First-principles data

FeCo2Pd2 in I4/mmm; PBE; volume per atom: 13 A^3/atom
ordered In0.5Ga0.5N in P4/mmm, No. 123; TPSS; volume per atom: 11 A^3/atom
tetragonal PbTiO3 in P4mm, +1% biaxial strain in the (110) plane; PET-OMat-S (machine-learned potential) (remark: doubtful: it relaxed to a cell whose proportions differ from the given one's by over 8%); volume per atom: 14 A^3/atom [measured: unstrained PbTiO3 (P4mm): volume 12.68 Å³/atom (298 K, diffraction)]
Li2MnSnS4 in I-42m, No. 121; LDA; volume per atom: 20 A^3/atom